Simulation summary

With GGA-PBE, we obtain for W3GeSi5 (Imm2) (biaxial ε∥ = +0.8%, (001) plane) a unit cell dimension a of 3.275 Å, a lattice parameter b of 9.836 Å, a c of 7.909 Å, a mass density of 9.967 g/cm³, an average nearest-neighbor distance of 2.601 Å and a shortest center-to-vertex distance in the Ge coordination polyhedron of 2.639 Å.
With GGA-PBEsol, we obtain for Ir3Al (Pm-3m) (in the Ir3In lattice) a density of electronic states g(E) within roughly 0.2 eV on either side of the Fermi level of 1.139 states/eV per atom and a mean Fermi speed of 3.093 10⁵ m/s.
Calculations on Fe8PtNi3 (P-3m1) (+0.75% uniaxial deformation along [0001]) with GGA-PBEsol yield a density of electronic states g(E) within roughly 0.4 eV on either side of the Fermi level of 1.120 states/eV per atom, a spin polarization near the Fermi level of -45.77 %, a maximum local spin moment of 2.628 μB, an E_strain of 0.461 meV per atom and a uniaxial stress (tension positive) of 2.231 GPa.
Calculations on HfSiO4 (I41md) with BLYP (remark: doubtful: it includes the strain energy of another functional's geometry) yield a formation energy of -2.91 eV/atom. Experiment gives HfSiO4 (I41/amd) a formation enthalpy of -2050 kJ/mol (powder, 298 K, drop solution calorimetry).
Calculations on HfTiO4 (I-4m2) (+2% uniaxial deformation along [001]) with MACE-MPA-0 (machine-learned potential) yield an E_strain of 2.130 meV per atom and a uniaxial stress (tension positive) of 2.583 GPa.
With GGA-PBEsol, we obtain for willemite-II Si3N4 (I-43d) (under 8 GPa pressure) a unit cell dimension a of 6.395 Å, a mass density of 3.563 g/cm³, an average nearest-neighbor distance of 1.732 Å, a shortest center-to-vertex distance in the N coordination polyhedron of 1.732 Å, a distance from nitrogen to the furthest atom in its first coordination sphere of 1.732 Å and a volume change of -2.873 %. In the lab, Si3N4 (phase not stated) at ambient pressure shows a density of 3.18 g/cm³ (ceramic, >99% pure).
Calculations on TiPd4AuZn2 (R-3m) with PET-MAD-S 1.6 (machine-learned potential) yield a formation energy of -0.50 eV/atom.
Calculations on NiAs-type MnSe (P63/mmc) with HSE yield a total magnetic moment per atom of 0.00 μB/atom.